Calculated properties

ZnSiPBi in R3m, at 0.5 gigapascals | PBE (remark: doubtful: the k-mesh, or the interpolation on it, may be too coarse) | density of states at the Fermi energy: 0.660 states/eV per atom | mean carrier speed at the Fermi energy: 5.208 10⁵ m/s
Si7C in P3m1, -1.6% uniaxial strain along [11-20] | rev-vdW-DF2 | density of states at the Fermi energy: 0.070 states/eV per atom
Ni2GeSi in Pmc21, -1.5% biaxial strain in the (001) plane | PBEsol | density of states at the Fermi energy: 0.278 states/eV per atom | strain energy: 3.571 meV atom⁻¹ | mean biaxial stress (tension positive): -2.865 GPa
SrHfBi2Sb4 in P4/mmm, +1% biaxial strain in the (001) plane | PBEsol (remark: doubtful) | density of states at the Fermi energy: 0.618 states/eV per atom | strain energy: 0.548 meV atom⁻¹
fcc Ni | WC | density of states at the Fermi energy: 1.742 states/eV per atom | mean carrier speed at the Fermi energy: 2.825 10⁵ m/s | near-E_F spin polarization: -79.88 % | max. atomic spin moment m_s: 0.653 μB; vs experiment: ordered moment = 0.62 μB (for Ni, neutron scattering)
WMoO4 in Cmmm | PBE | density of states at the Fermi energy: 0.301 states/eV per atom | G_H: 144.1 GPa | Hill Young's modulus E_H: 367.8 GPa
ordered Sn0.25Si0.75 in R3m, lattice fixed to that of GeSi3 | PBEsol | density of states at the Fermi energy: 0.079 states/eV per atom
TiTa3C4 in Pmmm, lattice fixed to that of ZrTa3C4 | optB86b-vdW (remark: doubtful: the k-mesh, or the interpolation on it, may be too coarse) | density of states at the Fermi energy: 0.386 states/eV per atom
GeSb in Fm-3m, +2% (001) biaxial strain | PBE (remark: doubtful) | density of states at the Fermi energy: 0.554 states/eV per atom
Se in Pmc21, at 1.5 gigapascals | PBE+D3(BJ) | density of states at the Fermi energy: 0.481 states/eV per atom | enthalpy with the P3121 phase taken as zero: 84.99 meV atom⁻¹
ordered Sn0.5Ge0.5Te in Pmn21, at 4 gigapascals | LDA | density of states at the Fermi energy: 0.077 states/eV per atom
MoP in P63/mmc, +3% (0001) biaxial strain | PBEsol | density of states at the Fermi energy: 0.420 states/eV per atom | mean carrier speed at the Fermi energy: 5.898 10⁵ m/s | strain energy: 28.20 meV atom⁻¹ | mean biaxial stress (tension positive): 10.01 GPa